First-principles data

Formula & Symmetry & System & experimental value & Theory & Mean atomic volume [Å3/atom] \\
\hline
MnCd2ZnO4 & P3m1 & - & - & DFT (PBEsol) & 14.2 \\
Ge$_{3}$N$_{4}$ & I$\bar{4}$3d & - & - & DFT (PBE) & 11.8 \\
ordered W$_{0.5}$Mo$_{0.5}$S$_{2}$ & P$\bar{6}$m2 & under 0.5 GPa pressure & - & optB88-vdW & 18.2 \\
VMoZn6 & P4/mmm & +2.4% biaxial strain in the (100) plane & - & vdW-DF & 15.1 \\
GaBNP & P3m1 & under 6 GPa pressure & - & rev-vdW-DF2 & 12.1 \\
Pd3Fe & I4/mmm & - & - & MACE-MPA-0 (machine-learned potential) & 14.7 \\
Nb$_{2}$O$_{5}$ & I4/mmm & - & Nb2O5 (C2/c): volume 11.91 Å³/atom (diffraction) & MACE-MPA-0 (machine-learned potential) & 19.4 \\
Ge3Sb2Se3Te3 & C2/m & - & - & optB88-vdW & 28.9 \\
HgTe & F-43m & at 4 GPa & HgTe (F-43m) at ambient pressure: volume 33.50 Å³/atom (diffraction) & PET-OMat-S (machine-learned potential) & 33.7 \\
rock salt NbC & Fm$\bar{3}$m & under biaxial strain of +2.25% in the (001) plane & unstrained NbC (Fm-3m): volume 11.16 Å³/atom (diffraction) & LAK & 11.9 \\
Fe$_{4}$Pt & R$\bar{3}$m & - & - & EAM (force field) & 11.5 \\
LuCo$_{2}$F$_{8}$ & I$\bar{4}$2m & - & - & PBE+U & 11.8 \\